crystal; space group; system; method; volume [A^3/atom]; experiment
CsSbSe2; R-3m; -; r²SCAN+rVV10; 32; CsSbSe2 (P21/c): volume 35.65 Å³/atom (diffraction)
WOCl₃; Imm2, #44; spin polarisation off; DFT (r2SCAN); 24; -
YbBC; P-6m2; -; r²SCAN+rVV10; 10; -
PdAg₂Hg; P4/mmm, #123; -; DFT-PBEsol; 17; -
Sb₂O₃; C2/c, #15; spin polarisation off; r²SCAN+rVV10; 16; Sb2O3 (Fd-3m): volume 17.17 Å³/atom (diffraction)
TaNbO₂Cl₄; Cm, #8; -; r²SCAN+rVV10; 20; -
rhombohedral Sb; R-3m; -; optB86b-vdW; 31; volume 30.14 Å³/atom (diffraction)
KAlWO₅; P2₁/m, #11; -; DFT (r2SCAN); 14; -
ErOCl; R3̄m, #166; -; r²SCAN+rVV10; 18; -
LiCaRhH6; F-43m; -; DFT (r2SCAN); 9; -
Li₃NbO₄; Pmn2₁, #31; -; DFT-PBEsol; 11; Li3NbO4 (C2/m): volume 9.39 Å³/atom (20 K, diffraction)
CsB₆; Pm3̄m, #221; -; DFT (r2SCAN); 12; -
KAcPo2; I41/amd; -; r²SCAN+rVV10; 42; -
PdCu₂Zn; P4/mmm, #123; -; DFT (r2SCAN); 13; -
Bi2HgTe2Se2; R-3m; -; optB88-vdW; 31; -
NbW₂Al; P4₂/mmc, #131; -; DFT-PBEsol; 16; -